Computed values

Q: What does SevenNet-l3i5 (machine-learned potential) give for SrZrO₃ (strontium zirconate) (Imma, No. 74)?
A: The volume per atom is 14.4 Å3/atom.
In the lab, SrZrO3 (Pnma) shows a volume of 13.79 Å³/atom (diffraction).